{"formula": "Li2AuSb", "sg": "F-43m, cubic", "xc": "LDA", "near-Fermi-level density of states (DOS, window half-width ≈ 0.2 eV) [states/eV per atom]": 0.087}
{"formula": "Pd3In2Sn3", "sg": "R-3m, rhombohedral", "xc": "r2SCAN", "near-Fermi-level density of states (DOS, window half-width ≈ 0.2 eV) [states/eV per atom]": 0.342}
{"formula": "CrFe5Pd", "sg": "R3m", "xc": "SOGGA11", "near-Fermi-level density of states (DOS, window half-width ≈ 0.2 eV) [states/eV per atom]": 1.566, "near-EF spin polarization [%]": 10.61, "largest local magnetic moment (spin contribution) [μB]": 2.040}
{"formula": "TaCo2Al", "sg": "Fm-3m", "case": "+1% biaxial strain in the (001) plane", "xc": "PBEsol", "near-Fermi-level density of states (DOS, window half-width ≈ 0.2 eV) [states/eV per atom]": 0.423, "⟨vF⟩ [10⁵ m/s]": 2.888, "near-EF spin polarization [%]": 20.12, "largest local magnetic moment (spin contribution) [μB]": 0.977, "strain energy [meV atom⁻¹]": 2.488, "average in-plane normal stress (+ tensile, − compressive) [GPa]": 3.193, "experimental value": "unstrained TaCo2Al (Fm-3m): ordered moment = 0.75 μB (for Co)"}
{"formula": "V4C2GaSn", "sg": "P-6m2", "xc": "SCAN+rVV10", "near-Fermi-level density of states (DOS, window half-width ≈ 0.2 eV) [states/eV per atom]": 0.616}
{"formula": "Sr2PtCoSi2", "sg": "P-4m2, tetragonal", "case": "-0.8% equibiaxial strain in (001)", "xc": "PBEsol", "near-Fermi-level density of states (DOS, window half-width ≈ 0.2 eV) [states/eV per atom]": 0.428, "strain energy [meV atom⁻¹]": 0.966, "average in-plane normal stress (+ tensile, − compressive) [GPa]": -1.013}
{"formula": "NbRu", "sg": "P4/nmm, tetragonal", "xc": "LDA", "near-Fermi-level density of states (DOS, window half-width ≈ 0.2 eV) [states/eV per atom]": 1.042}
{"formula": "Ge6Si3C", "sg": "R3m", "xc": "r2SCAN", "near-Fermi-level density of states (DOS, window half-width ≈ 0.2 eV) [states/eV per atom]": 0.052}